[r²SCAN] trigonal InAl5N6 in P3m1 (remark: without LO-TO splitting): highest optical phonon frequency at Γ = 868 cm⁻¹
[r²SCAN] monoclinic Rb2HfCl2I4 in C2/m, +1% [100] uniaxial strain, lateral dimensions fixed (remark: without LO-TO splitting): highest optical phonon frequency at Γ = 290 cm⁻¹
[BLYP] hexagonal NiSn in P63/mmc, in the PtSn lattice (remark: doubtful: the result may have an error that comes from the set-up or the analysis; without LO-TO splitting): highest optical phonon frequency at Γ = 153 cm⁻¹
[rVV10] HP1-SiS2 (remark: without LO-TO splitting): highest optical phonon frequency at Γ = 569 cm⁻¹ [observed: SiS2 (bulk chain structure of edge-sharing tetrahedra, Ibam): highest zone-centre phonon 630 cm⁻¹ (Raman)]
[GGA-PBEsol] hcp Au in P63/mmc (remark: without LO-TO splitting): highest optical phonon frequency at Γ = 145 cm⁻¹
[r²SCAN] trigonal SrMgO2 in P3121 (remark: without LO-TO splitting): highest optical phonon frequency at Γ = 660 cm⁻¹
[GGA-PBEsol] alpha-BeO, under 6 GPa (remark: without LO-TO splitting): highest optical phonon frequency at Γ = 891 cm⁻¹ [observed: BeO (bromellite, P63mc) at ambient pressure: highest zone-centre phonon 1097 cm⁻¹ (Raman)]
[r²SCAN] RbNaMgO2 in C2/c, +3% biaxial strain in the (001) plane (remark: without LO-TO splitting): highest optical phonon frequency at Γ = 543 cm⁻¹
[HSE] orthorhombic VNbSiGe in Pmm2 (remark: without LO-TO splitting): highest optical phonon frequency at Γ = 364 cm⁻¹
[MACE-MPA-0 (machine-learned potential)] MgYZn2Ga in I-4m2, on the lattice of MgYZn2Pb (remark: without LO-TO splitting): highest optical phonon frequency at Γ = 207 cm⁻¹
[GGA-PBEsol] triclinic CuAgZnSiSTe3 in P1, (001) plane strained biaxially by +1.6% (remark: without LO-TO splitting): highest optical phonon frequency at Γ = 413 cm⁻¹
[HSEsol] TiZn2Si in P4/mmm, +2% biaxial strain in the (001) plane (remark: without LO-TO splitting): highest optical phonon frequency at Γ = 316 cm⁻¹
[PET-OMat-S+D3(BJ) (machine-learned potential)] triclinic AuGaTe2 in P1, (001) plane strained biaxially by +0.5% (remark: without LO-TO splitting): highest optical phonon frequency at Γ = 235 cm⁻¹
[SevenNet-0 (machine-learned potential)] monoclinic Ag2Ga2SSe3 in C2, (001) plane strained biaxially by +0.8% (remark: without LO-TO splitting): highest optical phonon frequency at Γ = 288 cm⁻¹
[r²SCAN] CdHg3Te4 in Amm2, +1.8% shear strain between [001] and [100] (remark: without LO-TO splitting): highest optical phonon frequency at Γ = 141 cm⁻¹
[GGA-PBEsol] cubic LaAgZn2 in F-43m (remark: without LO-TO splitting): highest optical phonon frequency at Γ = 158 cm⁻¹
[LDA] rhombohedral PtN2O2 in R-3m, under 2 GPa (remark: without LO-TO splitting): highest optical phonon frequency at Γ = 2385 cm⁻¹
[rVV10] trigonal GeSn3S7Se in P3m1 (remark: without LO-TO splitting): highest optical phonon frequency at Γ = 335 cm⁻¹
[SevenNet-l3i5 (machine-learned potential)] trigonal HfNb2C3 in P-3m1 (remark: without LO-TO splitting): highest optical phonon frequency at Γ = 585 cm⁻¹
[MACE-MPA-0 (machine-learned potential)] hexagonal YNi3Zn2 in P6/mmm (remark: without LO-TO splitting): highest optical phonon frequency at Γ = 275 cm⁻¹
[r²SCAN+D3(BJ)] trigonal Hf3SSe4Te in P3m1, [11-20] axis strained uniaxially by +0.5% (remark: without LO-TO splitting): highest optical phonon frequency at Γ = 297 cm⁻¹
[SOGGA] monoclinic In6GaAs3Sb4 in Cm (remark: without LO-TO splitting): highest optical phonon frequency at Γ = 232 cm⁻¹
[GGA-PBEsol] HfPtNiGa in F-43m (remark: without LO-TO splitting): highest optical phonon frequency at Γ = 163 cm⁻¹
[vdW-DF3-opt2] TiOsCoGa in F-43m (remark: without LO-TO splitting): highest optical phonon frequency at Γ = 259 cm⁻¹
[r²SCAN] Al2PAs in P3m1, +2.4% biaxial strain in the (0001) plane, other dimensions held (remark: without LO-TO splitting): highest optical phonon frequency at Γ = 402 cm⁻¹
[GGA-PBEsol] FeCo2In4 in I4/mmm (remark: doubtful; without LO-TO splitting): highest optical phonon frequency at Γ = 247 cm⁻¹
[PET-OMat-S (machine-learned potential)] FeSbAs in Pmn21 (remark: without LO-TO splitting): highest optical phonon frequency at Γ = 284 cm⁻¹
[AM05] orthorhombic IrCu3 in Pmmm (remark: without LO-TO splitting): highest optical phonon frequency at Γ = 242 cm⁻¹
[GGA-PBEsol] monoclinic IrN2 in P21/c, (010) plane strained biaxially by +2.4% (remark: without LO-TO splitting): highest optical phonon frequency at Γ = 826 cm⁻¹
[HSE] rhombohedral Cd4Zn3S6Se in R3m, under 3 GPa (remark: without LO-TO splitting): highest optical phonon frequency at Γ = 350 cm⁻¹
[SevenNet-l3i5 (machine-learned potential)] orthorhombic Cr2InB2 in Cmmm, [010] axis strained uniaxially by +3% (remark: without LO-TO splitting): highest optical phonon frequency at Γ = 963 cm⁻¹
[GGA-PBEsol] tetragonal K2Ca2SbAs in P4mm (remark: without LO-TO splitting): highest optical phonon frequency at Γ = 214 cm⁻¹